First-principles data

With rVV10, we obtain for Sn2PtSe6 [P-31m] a mean atomic volume of 26 Å3/atom. With PET-OMat-S (machine-learned potential), we obtain for NbMn [Pm-3m] a mean atomic volume of 14 Å3/atom. With HSE06+D3(BJ), we obtain for HfPt2S3Se3 [Cm] a mean atomic volume of 20 Å3/atom. With LDA, we obtain for In2Al2NAs3 [Amm2] a mean atomic volume of 21 Å3/atom. With PET-MAD-S 1.6 (machine-learned potential), we obtain for cubic ZnO2 a mean atomic volume of 10 Å3/atom. With PET-MAD-S 1.6 (machine-learned potential), we obtain for LiTe2S [Cm] a mean atomic volume of 27 Å3/atom. Calculations on YRh2NiB [P4/mmm] with MACE-MPA-0 (machine-learned potential) yield a mean atomic volume of 14 Å3/atom. Calculations on N2S3O2 [C2/c] (at 6 GPa) with rVV10 yield a mean atomic volume of 14 Å3/atom. With HSE06, we obtain for Mo4InB2P [P-6m2] a mean atomic volume of 14 Å3/atom. Calculations on LaLu3S4F4 [Imm2] with r2SCAN+D3(BJ)-ATM yield a mean atomic volume of 17 Å3/atom. Calculations on MgScPtRh [F-43m] with r2SCAN yield a mean atomic volume of 16 Å3/atom. With r2SCAN+D3(BJ)-ATM, we obtain for MgCuAl [Imma] (at 15 GPa) a mean atomic volume of 14 Å3/atom. Calculations on Cd2Zn2Se3Te [Pm] with PET-OMAD-S (machine-learned potential) yield a mean atomic volume of 27 Å3/atom. When MgTiO3 (R-3) is measured, the volume is 10.25 Å³/atom (diffraction). With LDA, we obtain for LiNbO3-type MgTiO3 a mean atomic volume of 10 Å3/atom. Calculations on AlB4N5 [I-4] (at 6 GPa) with BEEF-vdW yield a mean atomic volume of 7 Å3/atom. Calculations on V6WMo [P4/mmm] with PBEsol yield a mean atomic volume of 14 Å3/atom. With rVV10, we obtain for TiPtS3Te [P3m1] a mean atomic volume of 22 Å3/atom. With MS1, we obtain for ordered In0.5Al0.5N [Pmm2] a mean atomic volume of 13 Å3/atom. With rVV10, we obtain for PbBr3 [C2/m] a mean atomic volume of 34 Å3/atom. With LDA, we obtain for ordered Mg0.5Hg0.5S [Pmn21] a mean atomic volume of 21 Å3/atom. Measurements on unstrained CdS (P63mc) find a volume of 25.12 Å³/atom (diffraction). With Stillinger-Weber (force field), we obtain for wurtzite CdS [P63mc] (+1% biaxial strain in the (11-20) plane) a mean atomic volume of 25 Å3/atom. Calculations on Ba2Ga3Si [P-6m2] with r2SCAN yield a mean atomic volume of 28 Å3/atom. In the lab, Zn (P63/mmc) shows a volume of 15.21 Å³/atom (diffraction). With PBEsol, we obtain for hexagonal close-packed Zn a mean atomic volume of 14 Å3/atom. Calculations on TaMoW2 [P2/m] with HSE06 yield a mean atomic volume of 16 Å3/atom. With PET-OMAD-S (machine-learned potential), we obtain for SnHfO3 [R3m] a mean atomic volume of 14 Å3/atom. As measured, unstrained MgCO3 (R-3c) has a volume of 9.29 Å³/atom (diffraction). Calculations on magnesite (MgCO3) [R-3c] (-1.5% uniaxial strain along [1-100]) with r2SCAN yield a mean atomic volume of 9 Å3/atom. Calculations on In4Al2AsSb5 [P3m1] (+2% biaxial strain in the (0001) plane) with AM05 yield a mean atomic volume of 33 Å3/atom. Calculations on Hf4GaPC2 [P-6m2] with r2SCAN yield a mean atomic volume of 16 Å3/atom. With EAM (force field), we obtain for PdAl2 [Fm-3m] a mean atomic volume of 18 Å3/atom. Calculations on SrAg2Te2 [Fmmm] with optPBE-vdW yield a mean atomic volume of 28 Å3/atom. With PBEsol, we obtain for ordered Hf0.5Zr1.5Pd [P4mm] (at 4 GPa) a mean atomic volume of 19 Å3/atom. In the lab, KZnF3 (Pm-3m) at ambient pressure shows a volume of 13.29 Å³/atom (diffraction). With TPSS, we obtain for perovskite KZnF3 (at 15 GPa) a mean atomic volume of 12 Å3/atom.